palladium(II) iodate in #61 by HSE06 => E_f -0.24 eV atom⁻¹
intermetallic HfAu in #129, structure from r2SCAN relaxation by RPA => E_f -0.53 eV atom⁻¹
A15 Mo3Ga in Pm-3n by r2SCANh => E_f -0.20 eV atom⁻¹ [lab value: formation enthalpy -66.4 kJ/mol (powder, high-temperature direct synthesis calorimetry)]
YCd₄O(BO₃)₃ in #8 by HSEsol => E_f -2.16 eV atom⁻¹
uranium diarsenide in #129 by r2SCAN+rVV10 => E_f -0.88 eV atom⁻¹ [lab value: formation enthalpy -251 kJ/mol, or -0.8671 eV/atom (298 K)]
titanium aluminium carbide 312 in #194 by SCAN => E_f -0.88 eV atom⁻¹
NbS₂Cl₂ in #12 by PBE+D3 => E_f -1.12 eV atom⁻¹
ferroelectric sodium nitrite by vdW-DF3-opt2 => E_f -1.00 eV atom⁻¹ [lab value: formation enthalpy -359 kJ/mol (rhombic, 298 K)]
vacancy-ordered double perovskite rubidium hexabromotellurate(IV) in #225 by PBE => E_f -1.06 eV atom⁻¹
rock-salt lanthanum monoselenide in #225 by RPBE => E_f -1.91 eV atom⁻¹ [lab value: formation enthalpy -405 kJ/mol (cubic, 298 K)]
perovskite holmium orthocobaltite by PBEsol => E_f -2.42 eV atom⁻¹
CdI2-type zirconium(IV) selenide by RPBE (remark: it relaxed far from the starting structure) => E_f -1.33 eV atom⁻¹
A15 Ti₃Ir by LDA => E_f -0.60 eV atom⁻¹
wolframite-type magnesium molybdate in #13 by HSE06 => E_f -2.28 eV atom⁻¹ [lab value: MgMoO4 (C2/m): formation enthalpy -1400.8 kJ/mol, or -2.4197 eV/atom (298 K)]
monoclinic double perovskite Sr₂InNbO₆ by PBE => E_f -2.60 eV atom⁻¹
thallium bismuth disulfide in #166 by revPBE => E_f -0.39 eV atom⁻¹
ilmenite iron titanium trioxide by LDA => E_f -2.46 eV atom⁻¹ [lab value: formation enthalpy -1232 kJ/mol, or -2.5538 eV/atom (ilmenite, 298 K)]
rock-salt thorium(IV) carbide in #225 by PET-MAD (a learned potential that was trained on r2SCAN), at its own relaxed structure and not DFT's => E_f -0.48 eV atom⁻¹ [lab value: formation enthalpy -123.8 kJ/mol (298 K, standard enthalpy of formation)]
EuCdGeSe4 in Ama2 by PBEsol => E_f -0.86 eV atom⁻¹
Rb2ZrF6 in P-3m1 by HSE06 => E_f -3.55 eV atom⁻¹
Co2MnGe in Fm-3m by r2SCANh => E_f -0.20 eV atom⁻¹ [lab value: formation enthalpy -126.4 kJ/mol (powder, 298 K, high-temperature direct synthesis calorimetry)]
KBOC in #160 by B3LYP => E_f -2.59 eV atom⁻¹
cubic double perovskite barium magnesium tungstate by HSE06+D3 => E_f -2.91 eV atom⁻¹
clausthalite (lead monoselenide) by HSE06, corrected for spin-orbit coupling => E_f -0.50 eV atom⁻¹ [lab value: formation enthalpy -0.5332 eV/atom (298 K)]
BiCdO₂Cl in #11 by RPBE (remark: it relaxed far from the starting structure) => E_f -1.12 eV atom⁻¹
C15 LaPt2 in Fd-3m by PBEsol => E_f -1.08 eV atom⁻¹
intermetallic Pd₂Ga in #62 by PBEsol => E_f -0.67 eV atom⁻¹ [lab value: formation enthalpy -193.2 kJ/mol (powder, direct synthesis calorimetry)]
Pb₂(VO)₃(SeO₃)₅ in #62 by RPBE (remark: it relaxed far from the starting structure) => E_f -1.24 eV atom⁻¹
Heusler Ru₂MnSi in #225 by PET-OMATPES (a learned potential that was trained on r2SCAN), at its own relaxed structure and not DFT's => E_f -0.58 eV atom⁻¹
CaGeO3 perovskite in Pnma by HSE06 => E_f -2.30 eV atom⁻¹ [lab value: CaGeO3 (triclinic, P-1): formation enthalpy -1285.3 kJ/mol (298 K)]
BaMn2As2 in I4/mmm by r2SCAN => E_f -0.98 eV atom⁻¹
PbCl2-type tin dichloride by MACE-MPA-0 (a learned potential that was trained on PBE), at its own relaxed structure and not DFT's => E_f -1.00 eV atom⁻¹ [lab value: formation enthalpy -325.1 kJ/mol (298 K, tabulated standard enthalpy of formation)]